Calculated properties

We ran DFT (r2SCAN) on trigonal ordered Sn0.125Ge0.125Si0.75 (P3m1, No. 156) (remark: doubtful: the gap is so narrow that the bands may be crossed or inverted) and found that its calculated energy gap is 0.10 eV.
When monoclinic Mg2Cd3SeTe4 (Cm, No. 8) (fixed Mg2Zn3SeTe4 cell) is calculated with DFT (PBE), the calculated energy gap is 0.76 eV.
When hexagonal MoReTe4 (P-6m2, No. 187) (under an applied pressure of 1 GPa) is calculated with rVV10, the calculated energy gap is 0.00 eV.
When tetragonal Ba3HfTi2O9 (P4/mmm, No. 123) (under an applied pressure of 3 GPa) is calculated with DFT (PBEsol), the calculated energy gap is 1.78 eV.
We ran rev-vdW-DF2 on trigonal TaSnS2Se2 (P3m1, No. 156) and found that its calculated energy gap is 0.00 eV.
We ran DFT (r2SCAN) on BC8 silicon ((001)-plane biaxial strain: +1%) and found that its calculated energy gap is 0.00 eV. When unstrained Si (Ia-3) is measured, the band gap is 0.03 eV (far-infrared transmission).
When TiHfCN (I-4m2) is calculated with rev-vdW-DF2, the calculated energy gap is 0.00 eV.
We ran DFT (LDA) on tetragonal MoCu (P4/nmm, No. 129) (fixed TiCu cell) and found that its calculated energy gap is 0.00 eV.
When wurtzite zinc selenide (uniaxial strain ∥ [0001]: +0.5%) is calculated with mBJ, the calculated energy gap is 2.91 eV. Experimentally, ZnSe (P63mc) has a band gap of 2.87 eV (at 15 K, by transmission spectroscopy, on a single crystal).
When high quartz (silica) is calculated with HSE06@PBE, the calculated energy gap is 7.45 eV. As measured, SiO2 (phase not stated) has a band gap of 9.0 eV (indirect).
When Ti4InAlN2 (P-6m2) is calculated with DFT (LDA), the calculated energy gap is 0.00 eV.
We ran DFT (PBEsol) on CaSnZr2O6 (P4/mmm) and found that its calculated energy gap is 2.64 eV.
When monoclinic InGaPAs (Pm, No. 6) ((100)-plane biaxial strain: -1.5%) is calculated with PBEsol+D3, the calculated energy gap is 0.33 eV.
When TiWCu2 (P4/mmm) is calculated with revPBE, the calculated energy gap is 0.00 eV.
When monoclinic WTaCN (Pm, No. 6) ((001)-plane biaxial strain: +1.5%) is calculated with DFT (PBEsol), the calculated energy gap is 0.00 eV.
We ran DFT (LDA) on monoclinic Zn4Hg2SeSTe4 (C2, No. 5) (fixed Cd4Hg2SeSTe4 cell) and found that its calculated energy gap is 0.00 eV.